We ran DFT-LDA on CdHg5Te6 (space group C2) and found that its calculated minimum direct energy gap is 0.421 eV.
When beta-InSe (space group P63/mmc) is calculated with HSE06 hybrid DFT, the calculated minimum direct energy gap is 1.014 eV. In the lab, it shows a band gap of 1.34 eV (as the energy of the lowest free exciton, at 17 K, by optical absorption, on a single crystal).
We ran AM05 on TiMoN2 (space group P-3m1) (+1% biaxial strain in the (0001) plane) (remark: doubtful) and found that its density of states N(E) averaged over approximately EF ± 0.2 eV is 0.310 states/eV per atom.
We ran GGA-PBE on BaPbTiSnO6 (space group P4/nmm) and found that its density is 7.466 g/cm^3, its average nearest-neighbour interatomic distance is 2.168 Å, its unit-cell edge length a is 5.762 Å and its unit cell dimension c is 8.134 Å.
We ran GGA-PBE on MgHfAgTl (space group F-43m) and found that its C44 is 40.15 GPa, its Poisson's ratio (Hill) is 0.326, its longitudinal sound velocity vl (polycrystalline) is 3.439 km/s, its polycrystalline shear wave velocity is 1.747 km/s and its θD^el is 211.3 K.
We ran DFT-LDA on TaNbAsP (space group Imm2) (-3.6% biaxial strain in the (010) plane) and found that its density of states N(E) averaged over approximately EF ± 0.2 eV is 0.154 states/eV per atom and its mean magnitude of the group velocity on the Fermi surface is 3.906 10⁵ m/s.
We ran r²SCAN+rVV10 on MnFe2Co4Ni5 (space group Pmmm) (at p = 12 GPa) and found that its calculated E_gap is 0.00 eV.
We ran DFT-LDA on 4H-zinc sulphide (+1% (0001) biaxial strain) and found that its electron effective mass m* is 0.17 m0. In experiments on unstrained ZnS (hexagonal (C6v)), the electron mass is 0.28 m_e (single crystal).
We ran GGA-PBEsol on Ta2SnPbS4 (space group P-6m2) (remark: doubtful) and found that its density of states N(E) averaged over approximately EF ± 0.4 eV is 0.316 states/eV per atom.
We ran WC on Ta4Ru2N3 (space group C2/m) (+1.5% (001) biaxial strain) and found that its density of states N(E) averaged over approximately EF ± 0.2 eV is 0.581 states/eV per atom.
When Ni6InAs (space group P4/mmm) is calculated with GGA-PBEsol, the calculated E_gap is 0.00 eV.
We ran PBE0@PBE on Ga8Se7S (space group P3m1) (at p = 1 GPa) and found that its calculated minimum direct energy gap is 2.148 eV.